{"compound": "Na4RhH5", "space_group": "I4", "method": "r²SCAN", "energy of formation [eV/atom]": -0.27}
{"compound": "TaNi2P", "space_group": "Pnma", "method": "r²SCAN", "volume [Å³/atom]": 12.3}
{"compound": "AgBeAlTe3", "space_group": "P2_1", "method": "HSE06", "energy of formation [eV/atom]": -0.47}
{"compound": "Rb2LiAlF6", "space_group": "P-3m1", "method": "r2SCAN0", "calculated least direct gap [eV]": 10.86, "density [g/cm³]": 3.69, "energy above competing phases [meV/atom]": 22}
{"compound": "LiBeAs", "space_group": "F-43m", "method": "HSE06", "calculated band gap [eV]": 1.53}
{"compound": "RbVMoCl6", "space_group": "P3m1", "method": "r2SCAN+U", "largest atomic moment [μB]": 2.42, "magnetisation [T]": 0.00, "lead of parallel spins over the best other order [meV per magnetic atom]": -358}
{"compound": "RbPb2Lu4Te3", "space_group": "R-3m", "method": "r²SCAN", "volume [Å³/atom]": 31.7}
{"compound": "Li5MnN4", "space_group": "I-42m", "method": "r²SCAN", "energy of formation [eV/atom]": -0.41}
{"compound": "G-phase Nb6Ni16Si7", "method": "r²SCAN", "density [g/cm³]": 8.07, "energy above competing phases [meV/atom]": -61, "cohesive energy [eV/atom]": 5.64, "states at Fermi level [per eV per atom]": 0.63}
{"compound": "Hf2NbV6", "space_group": "I4_1/amd", "method": "GGA-PBE", "density [g/cm³]": 8.75, "energy above competing phases [meV/atom]": 25, "cohesive energy [eV/atom]": 5.78, "states at Fermi level [per eV per atom]": 2.21}
{"compound": "SrPd2AuAl2", "space_group": "Cmmm", "method": "r²SCAN", "density [g/cm³]": 7.99, "energy above competing phases [meV/atom]": 114, "states at Fermi level [per eV per atom]": 0.42}
{"compound": "ε-silver vanadium oxide", "method": "r2SCAN+U", "energy of formation [eV/atom]": -1.95}
{"compound": "bismuth ferrite (BiFeO3)", "space_group": "P4mm", "lab value": "BiFeO3 (R3c): volume 12.47 Å³/atom (295 K, diffraction)", "method": "r²SCAN", "volume [Å³/atom]": 13.2}
{"compound": "NaLa2Cu3P3", "space_group": "P63/mmc", "method": "r²SCAN", "density [g/cm³]": 5.56, "energy above competing phases [meV/atom]": 31, "cohesive energy [eV/atom]": 4.35, "states at Fermi level [per eV per atom]": 0.43}
{"compound": "Zr2Ni9Ir", "space_group": "P-4m2", "method": "r²SCAN", "shear modulus [GPa]": 105, "Young's modulus [GPa]": 270}
{"compound": "uranium monosilicide (USi)", "space_group": "Pnma", "method": "r²SCAN", "largest atomic moment [μB]": 2.56, "magnetisation [T]": 0.90, "size of the spin polarisation at Fermi level [%]": 39, "lead of parallel spins over the best other order [meV per magnetic atom]": 16}
{"compound": "potassium hexafluoromolybdate(III) (K3MoF6)", "space_group": "Fm-3m", "method": "r2SCAN+U", "volume [Å³/atom]": 18.4}
{"compound": "UIr2AlSi", "space_group": "P4/nmm", "method": "r²SCAN", "net moment [μB/atom]": 0.00}
{"compound": "KNiAs", "space_group": "P4/nmm", "method": "r2SCAN+rVV10", "energy of formation [eV/atom]": -0.38}
{"compound": "Tl3SbS3", "space_group": "R3m", "method": "a fit to the RPA's screening (on r2SCAN's bands)", "inverse range of the screening [Å⁻¹]": 1.19}
{"compound": "Ba2CrPaO6", "space_group": "P4/mbm", "method": "r²SCAN", "net moment [μB/atom]": 0.00}
{"compound": "CaIn2Te4", "space_group": "I-4", "method": "r²SCAN", "net moment [μB/atom]": 0.00}
{"compound": "ThHfN2", "space_group": "R-3m", "method": "r²SCAN", "density [g/cm³]": 12.95, "energy above competing phases [meV/atom]": 22, "cohesive energy [eV/atom]": 7.27, "states at Fermi level [per eV per atom]": 0.26}
{"compound": "YMnCo4", "space_group": "P63mc", "method": "r²SCAN", "volume [Å³/atom]": 14.0}